We ran r2SCAN meta-GGA on NbAl3 (P63/mmc) and found that its theoretical band-gap energy is 0.00 eV. Experimentally, NbAl3 (tI8 (Al3Ti type), I4/mmm) has a band gap of 0 eV (a metal, no gap).
We ran HSE06 hybrid DFT on cubic Ni4ScMg (F-43m) and found that its formation energy per atom is -0.33 eV per atom.
When AgCNS (Cm) is calculated with PET-OMAD-S (machine-learned potential), the V/N is 21.7 Å^3/atom. Experimentally, AgCNS (C2/c) has a volume of 18.00 Å³/atom (293 K, diffraction).
We ran r2SCAN meta-GGA on tetragonal AuRhMg4 (P4/mmm) (remark: without LO-TO splitting) and found that its ω_max(Γ) is 347 cm^-1.
When Rb5NaSOTe (P4mm) is calculated with AM05 (remark: doubtful), the orientationally averaged electronic relative permittivity εr,∞ is 3.194 and the long-wavelength refractive index n∞ averaged over polarisation directions is 1.787.
When tetragonal AgRbCl2 (P4/nmm) is calculated with GGA-PBEsol (remark: doubtful), the hole eff. mass (directional harmonic avg.) is 1.551 m₀.
When rhombohedral Tl2MgCaCl6 (R-3) is calculated with GAM, the formation energy per atom is -1.67 eV per atom.
When orthorhombic CdPb2SSe2 (Imm2) is calculated with r²SCAN+SOC, the theoretical band-gap energy is 0.53 eV.